Computed values

K3ClBr2 (space group P-3m1), at 0.5 GPa by SevenNet-l3i5 (machine-learned potential) → mean atomic volume 35 A^3/atom
monoclinic RbCN (space group Cc) by LDA (remark: doubtful: it includes the strain energy of another functional's geometry) → formation energy per atom -0.2 eV/atom; vs measured: RbCN (Fm-3m): formation enthalpy = -117 kJ/mol (298.15 K)
tetragonal Cu2ZnI4 (space group P-42m) by DD-r2SCANH+SOC → calculated energy band gap 3.1 eV; vs measured: Cu2ZnI4 (I-42m): band gap = 3.1 eV (film, optical absorption)
rhombohedral NaLi2MoF6 (space group R-3) by PBEsol → formation energy per atom -2.6 eV/atom
Rb4ClBr3 (space group Pm-3m), -1.2% uniaxial strain along [110] by HSE06 → calculated smallest direct gap 5.517 eV, E_strain 0.265 meV/atom, uniaxial stress σ (positive in tension) -0.171 GPa
monoclinic RbNaMgO2 (space group C2/c), at 10 GPa by r2SCAN → unit cell dimension a 6.429 Å, unit-cell edge length b 9.664 Å, lattice constant c 5.298 Å, density ρ 3.937 g/cm^3, avg. NN distance r_NN 2.147 Å, smallest first-neighbour distance of magnesium 1.920 Å
Ruddlesden-Popper strontium orthotitanate, +2.4% shear strain between [110] and [001] by r2SCAN+D3(BJ)-ATM → calculated smallest direct gap 2.564 eV
theta-aluminum oxide (space group C2/m), +1% biaxial strain in the (001) plane by HSE06 → calculated smallest direct gap 6.688 eV; vs measured: unstrained Al2O3 (α, R-3c): band gap = 8.8 eV (300 K)
Cd2HgSe2Te (space group Cm) by PET-OMAD-S (machine-learned potential) → mean atomic volume 30 A^3/atom
orthorhombic NbZr2TiN4 (space group Pmm2) by SevenNet-l3i5 (machine-learned potential) → formation energy per atom -1.5 eV/atom
K5CuSbAs (space group R3m) by r2SCAN → electron effective mass 0.23 mₑ
orthorhombic Y2RhGe (space group Amm2) by HSE06 → calculated energy band gap 0.0 eV
Cd5HgTe6 (space group P3m1) by Stillinger-Weber (force field) (remark: without LO-TO splitting) → maximum zone-center phonon frequency (no LO-TO splitting) 203 cm⁻¹
rhombohedral GaS (gallium(II) sulfide) (space group R-3m), -1.5% uniaxial strain along [0001] by r2SCAN+D3(BJ) → calculated smallest direct gap 1.980 eV; vs measured: GaS (3-layer polytype, R-3m): band gap = 2.55 eV (film, room-temperature photoluminescence)
monoclinic SbSe2 (space group C2/m) by MS1 → calculated energy band gap 0.9 eV
orthorhombic ordered ScNi4Al0.5In0.5 (space group Immm) by MACE-MPA-0 (machine-learned potential) → mean atomic volume 14 A^3/atom
tetragonal NiAu3 (space group I4/mmm) by WC (remark: doubtful) → average Fermi velocity 5.196 10⁵ m/s
hexagonal Mg3N2 (magnesium nitride) (space group P63/mmc), -2.25% biaxial strain in the (0001) plane, other dimensions held by PBEsol (remark: without LO-TO splitting) → maximum zone-center phonon frequency (no LO-TO splitting) 693 cm⁻¹
trigonal CaMn2P2 (space group P-3m1) by LDA+U → net magnetization 0.6 Bohr magnetons per atom
orthorhombic Ta5Ge (space group Cmmm) by r2SCAN → mean atomic volume 17 A^3/atom
PoAlGaO4 (space group I-4m2) by DSH → calculated energy band gap 3.3 eV
cubic Cu2O (copper(I) oxide) (space group Pn-3m) by SCAN+rVV10 → calculated smallest direct gap 0.813 eV; vs measured: band gap = 2.17 eV
tetragonal ordered TiNiCuIn0.5Al0.5 (space group P-4m2) by PET-OMat-S (machine-learned potential) → lowest Γ-point phonon frequency excluding acoustic modes (imaginary reported as negative) 61.53 cm⁻¹
Hf3SSe2Te3 (space group P3m1), -4.5% biaxial strain in the (0001) plane, other dimensions held by r2SCAN+D3(BJ) (remark: without LO-TO splitting) → maximum zone-center phonon frequency (no LO-TO splitting) 314 cm⁻¹
tetragonal Mn2Fe2Ni (space group I4mm), -0.5% uniaxial strain along [001] by PBEsol (remark: doubtful) → mean atomic volume 11 A^3/atom
TaSi2C3 (space group P3m1), +2% uniaxial strain along [0001], other dimensions held by MACE-MPA-0 (machine-learned potential) → lowest Γ-point phonon frequency excluding acoustic modes (imaginary reported as negative) 111.9 cm⁻¹
tetragonal Hf4PbSiAs6 (space group I-42m) by PBEsol → bulk modulus K 117 GPa
trigonal Hg3Ga3TeSe2I3 (space group P31m) by PBEsol+D4 → calculated energy band gap 0.7 eV
cubic Ni4GaGe3 (space group Im-3m) by r2SCAN → lowest Γ-point phonon frequency excluding acoustic modes (imaginary reported as negative) 31.09 cm⁻¹
monoclinic Zr2W (space group C2/m), on the lattice of Ti2W by r2SCAN → electronic DOS in a window of about ±0.2 eV centered on the Fermi energy 1.043 states/eV per atom
tetragonal AgTl3P2Se2 (space group P-4m2) by LDA → mean atomic volume 27 A^3/atom
tetragonal LaZnSi (space group I-4m2) by r2SCAN (remark: doubtful) → c-axis resistivity scaling figure of merit (ρ_0λ) 17.30 10⁻¹⁶ Ω m²